First-principles data

compound, symmetry, system, functional, result, observed
ZrPtGe, F-43m, -, PET-OMAD-S (machine-learned potential), cell volume per atom 19.2 Å^3/atom, "ZrPtGe (Pnma): volume = 16.91 Å³/atom (295 K, diffraction)"
CaGaSiH, P3m1, "biaxial ε_∥ = +1.5%, (0001) plane", DFT (r2SCAN), calculated E_g 0.42 eV, -